First-principles data

Crystal	Space group	System	measured	Theory	Remark	V/N [A^3/atom]
silver hafnium bromide (Ag2HfBr6)	P-31m, no. 162	-	-	PET-OMAD-S+D3(BJ) (machine-learned potential)	-	26.2
β-arsenic telluride	R-3m, no. 166	-3% uniaxial strain along [0001]	unstrained As2Te3 (C2/m): volume 28.47 Å³/atom (diffraction)	CHGNet 0.3.0+D3(BJ) (machine-learned potential)	-	26.9
WZnAl2 intermetallic	I-4m2, no. 119	at 15 GPa	-	LDA+SOC	-	13.0
TiPtNiZn intermetallic	I-4m2, no. 119	-1.5% uniaxial strain along [100]	-	r²SCAN	-	13.5
C49 zirconium disilicide	-	-3% biaxial strain in the (001) plane	unstrained ZrSi2 (Cmcm): volume 16.79 Å³/atom (diffraction)	HSE06	-	15.8
hafnium gallium selenide (HfGaSe)	P4/nmm, no. 129	-	-	optB86b-vdW	-	18.7
scandium indium aluminum nitride (ScInAl2N4)	P-4m2, no. 115	-1.2% biaxial strain in the (100) plane	-	PET-MAD-S 1.6 (machine-learned potential)	-	12.4
rubidium iodate (RbIO3)	Pmn21, no. 31	-	RbIO3 (Pm-3m): volume 18.47 Å³/atom (diffraction)	mBEEF	-	19.7
HfZrZnIn	I4/mmm	-	-	PET-MAD-S 1.6 (machine-learned potential)	-	19.8
barium trisulfide (BaS3)	Aea2, no. 41	-	BaS3 (P21212): volume 24.16 Å³/atom (diffraction)	PET-OMAD-S (machine-learned potential)	-	27.4
ordered Ga0.75In0.25N	R3m, no. 160	-	-	AM05	-	12.3
AgP2	P21/c	+1% biaxial strain in the (100) plane	unstrained AgP2 (P21/c): volume 18.76 Å³/atom (diffraction)	PET-OMat-S (machine-learned potential)	-	19.4
RbScO2	P63/mmc	at 3 GPa	RbScO2 (P63/mmc) at ambient pressure: volume 14.63 Å³/atom (diffraction)	PET-OMAD-S (machine-learned potential)	-	13.9
Nb11Os	Immm	-	-	GFN1-xTB (tight binding)	-	18.3
BaHgZn2Ga	Imm2	at 2 GPa	-	HISS+SOC	-	22.8
barium indium gallium oxide (Ba6InGaO10)	I-42m, no. 121	+1.5% biaxial strain in the (001) plane	-	r2SCAN+D3(BJ)	-	17.8
CrB-type NbB	Cmcm	-	volume 11.39 Å³/atom (diffraction)	LDA	-	11.2
CaSc2Au3	P4/mmm	-	-	HSE06	-	20.9
ordered Mg0.8Hg0.2O	I4/m, no. 87	-	-	r²SCAN	-	10.5
ZrNiAuAl intermetallic	P-3m1, no. 164	-	-	r2SCAN+rVV10	-	16.4
Si3Te4	R-3m, no. 166	-	-	rVV10	-	27.1
barium magnesium oxide (Ba2MgO3)	Immm, no. 71	-	-	LDA	-	16.4
magnesium beryllium selenide (Mg7BeSe8)	P3m1, no. 156	-	-	PBEsol	-	24.8
lanthanum palladium silicide (LaPdSi)	I41md, no. 109	-	-	HSE06	-	22.3
TaMnIrAl intermetallic	F-43m, no. 216	+0.75% uniaxial strain along [111]	-	optPBE-vdW	-	14.4
Si2C3	C2/m, no. 12	-	-	MACE-MPA-0 (machine-learned potential)	doubtful: it relaxed to a cell whose proportions differ from the given one's by over 8%	9.8
La2GaSbTe6	Cm, no. 8	-	-	vdW-DF3-opt2	doubtful: this method may have relaxed the cell to another structure than the given one	35.7
TaW3Si8	Pmmm	-	-	PBEsol	-	13.6
MgZnTe2	I-42d	-	-	LDA	-	29.4
BeCu4S4Te	R3m, no. 160	-	-	HSE06	-	18.0
Sn2AsS	R-3m, no. 166	-	-	LDA	-	22.8
KNbO3	P4mm	-	volume 12.98 Å³/atom (diffraction)	TM	-	13.0